Formula	Symmetry	System	Theory	Result	measured
orthorhombic Cu2ZnSiS2Se2	Fmm2, no. 42	-	HSE06	computed smallest direct gap 1.968 eV	-
tetragonal Y4CNO2	I4/mmm, no. 139	-	PBEsol	phonon-limited resistivity at 300 K 21.3 μΩ cm	-
tetragonal CuRh2Pt	I4/mmm, no. 139	-	r2SCAN+SOC	energy of formation -0.03 eV/atom	-
tetragonal TaSiP	P4/nmm, no. 129	-	PBEsol	elastic constant C33 432.9 GPa; elastic constant C44 79.84 GPa; Poisson's ratio (Hill average) 0.254; longitudinal speed of sound in a polycrystal 6.151 km/s; transverse speed of sound in a polycrystal 3.533 km/s; elastic Debye temperature 475.7 K	-
HfAuZn2	F-43m	-	WC	density of states within about 0.2 eV of the Fermi level 0.339 states/eV per atom; mean Fermi velocity 6.950 10⁵ m/s	-
half-Heusler TiRhBi	-	-	r²SCAN	mean electron mass 0.69 m_e	-
RuCuGaAl	F-43m	-	optB88-vdW	density of states within about 0.2 eV of the Fermi level 0.451 states/eV per atom; mean Fermi velocity 6.355 10⁵ m/s	-
tetragonal Al3W2V	P4/mmm, no. 123	-	PBEsol	volume 14.7 Å³/atom	-
monoclinic ScInGa2N4	C2/m, no. 12	-	PBEsol	energy of formation -0.50 eV/atom	-
Tl4Bi	P-3m1	-	HSE06	computed band gap 0.00 eV	-
hexagonal Nb4InC2P	P-6m2, no. 187	-	HISS	density of states within about 0.2 eV of the Fermi level 0.354 states/eV per atom	-
triclinic MgZn2SSeTe	P1, no. 1	-	r²SCAN	highest zone-centre vibration of the computed cell 344.4 cm⁻¹; energy of mixing from Zn3SSeTe and Mg3SSeTe in the Cm structure 19.97 meV/atom	-
AuCd-type NbPt	-	-	PBEsol+DMFT	largest lasting moment of a d shell in the paramagnet 0.178 μB; largest instantaneous moment of a d shell 1.744 μB; mass enhancement of the quasiparticles 1.123	-
monoclinic BaSiTe3	C2/m, no. 12	-	r²SCAN	volume 36.7 Å³/atom	-
rhombohedral vanadium aluminium carbide	R3m, no. 160	-	PET-OMAD-S (machine-learned potential)	energy of formation -0.57 eV/atom	V2AlC (P63/mmc): formation enthalpy = -188 kJ/mol (give or take 0.037, at 298 K, from a reaction's equilibrium temperature)
rhombohedral InGaN2	R-3m, no. 166	-0.8% biaxial strain in the (10-10) plane	r2SCANh	computed smallest direct gap 1.862 eV	In0.5Ga0.5N (alloy, wurtzite, P63mc): band gap = 1.75 eV (film, 295 K, optical absorption)